DFT results

crystal  space group  system  theory  remark  result  lab value
Nb4CN3  P-3m1  -  SevenNet-0 (machine-learned potential)  without LO-TO splitting  highest zone-center phonon frequency 599 cm-1  -
CoCu₂MnO₄  I4̄m2  -  PBE  -  density of states within about 0.2 eV of the Fermi level 0.399 states/eV per atom; spin polarisation near the Fermi level 44.54 %; largest spin moment on one atom 3.452 μB  -
Sn3GeO8  C2/m  -  PET-OMat-S (machine-learned potential)  -  volume 11.9 Å³/atom  -
C₅Hf₂Mo₂Nb₂  Cm  +0.8% (001) biaxial strain  PBEsol  -  density of states within about 0.4 eV of the Fermi level 0.353 states/eV per atom; energy relative to the unstrained cell 2.230 meV/atom; mean in-plane stress, positive in tension 3.797 GPa  -
Cr₄DyFe₂Ga₆  Immm  -  PBE  -  volume 14.7 Å³/atom  -
Ge₂HfO₈Ti  C2/m  +2% biaxial (010) strain at constant perpendicular cell length  HSE06  -  calculated smallest direct gap 3.003 eV  -
tantalum monocarbide  P6₃mc  input structure: variant 1 in space group P63mc  PBEsol  -  density of states within about 0.4 eV of the Fermi level 0.420 states/eV per atom; energy relative to the P3m1 structure -3.76 meV/atom  -
Si₄TiW  Amm2  -1.2% (001) biaxial strain  r2SCAN  -  volume 13.8 Å³/atom  -
GeMgO₄Sn₂  -  freestanding sheet, uniaxial strain ε_xx = +1.6%, x ∥ shortest lattice vector  PBE  doubtful  electron affinity 2.13 eV  -
Ag₂AlCu  P3m1  [112̄0] axis strained uniaxially by -0.8%  PBEsol  doubtful  mean Fermi velocity 9.310 10⁵ m/s  -
Hf3ZrSe8  C2/m  +2% biaxial strain in the (100) plane, other dimensions held  r2SCAN+D3(BJ)  doubtful  mean electron effective mass 0.57 m_e  -
calcium  P6₃/mmc  -  CHGNet 0.3.0 (machine-learned potential)  -  volume 42.2 Å³/atom  Ca (Fm-3m): volume 43.63 Å³/atom (299 K, diffraction)
CaCl₄Sn  P4/nmm  pressure: 4 GPa  GLLB-SC  -  calculated smallest direct gap 4.950 eV  -
arsenopyrite iron sulfarsenide  -  -1.5% (001) biaxial strain  PBEsol  -  energy relative to the unstrained cell 8.476 meV/atom; mean in-plane stress, positive in tension -6.725 GPa  -
MgSSe₂Sn₂  P3̄m1  -  r2SCANh  -  calculated band gap 0.60 eV  -
Pb₈S₂Se₃Te₃  Pm  -  PBEsol  -  volume 36.4 Å³/atom  -
TaNb3VN5  R3m  -  optB88-vdW  -  calculated band gap 0.00 eV  -
wurtzite magnesium telluride  -  +3% biaxial (101̄0) strain at constant perpendicular cell length  GW (G0W0 from PBEsol)  -  calculated band gap 3.14 eV  unstrained MgTe (β, wurtzite, P63mc): band gap 3.49 eV (direct)
h-boron nitride  -  [11̄00] axis strained uniaxially by +3.6%  GFN1-xTB (tight binding)  -  volume 9.4 Å³/atom  unstrained BN (P63/mmc): volume 9.04 Å³/atom (diffraction)
Ru₃Ta  P6₃/mmc  -  PET-OMat-S (machine-learned potential)  -  energy relative to the Pm-3m structure 3.64 meV/atom  -
FeNiO₂  P4/mmm  -  r2SCAN+rVV10  -  calculated band gap 0.00 eV  -
413 MAX phase AlN₃Ti₄  -  [0001] axis strained uniaxially by +3%  PET-MAD-S 1.6+D3(BJ) (machine-learned potential)  -  energy relative to the unstrained cell 9.353 meV/atom; uniaxial stress, positive in tension 8.957 GPa  -
CoPW  Pnma  [010] axis strained uniaxially by +2%  PBEsol  -  density of states within about 0.4 eV of the Fermi level 0.604 states/eV per atom; energy relative to the unstrained cell 3.838 meV/atom; uniaxial stress, positive in tension 5.350 GPa  -
CdLa₂Si  Amm2  -  RPBE  -  formation energy -0.46 eV/atom  -